According to GGA-PBE, NiPdGe2 (space group P2_1/m, #11) (biaxially strained by +4.5% in the (010) plane) has a volume per atom of 15 Å³/atom.
According to GGA-PBE, Mn4Hf2Tm2Si7 (space group I4/mmm, #139) has a volume per atom of 15 Å³/atom.
According to SevenNet-0 (machine-learned potential), NbHfO4 (space group P-4m2, #115) has a volume per atom of 11 Å³/atom.
According to GFN1-xTB (tight binding), Co4NiSi10 (space group Immm) (+1.6% biaxial strain in the (001) plane) has a volume per atom of 14 Å³/atom.
According to r²SCAN, paraelectric LiNbO3 (space group R-3c) has a volume per atom of 11 Å³/atom. When it is measured, the volume is 10.29 Å³/atom (diffraction).
At the GGA-PBE level, Y2PTe2S (space group P-3m1, #164) (under 2 GPa pressure) shows a volume per atom of 24 Å³/atom.
At the SevenNet-0+D3(BJ) (machine-learned potential) level, SnSi2O6 (space group C2, #5) shows a volume per atom of 14 Å³/atom.
At the rev-vdW-DF2 level, Mo2STe3 (space group P3m1) (+2% biaxial strain in the (0001) plane) shows a volume per atom of 24 Å³/atom.
At the GGA-PBE level, In3AsSb2 (space group Imm2, #44) shows a volume per atom of 34 Å³/atom.
At the PET-OMAD-S+D3(BJ) (machine-learned potential) level, ZrSi3O8 (space group R3m, #160) (under 1.5 GPa pressure) shows a volume per atom of 20 Å³/atom.
At the r²SCAN level, AlIn7As8 (space group P-42m, #111) shows a volume per atom of 28 Å³/atom.
According to PET-OMAD-S (machine-learned potential), Nb3Ta5C8 (space group R3m, #160) (under uniaxial strain of +0.75% in the [0001] direction) has a volume per atom of 11 Å³/atom.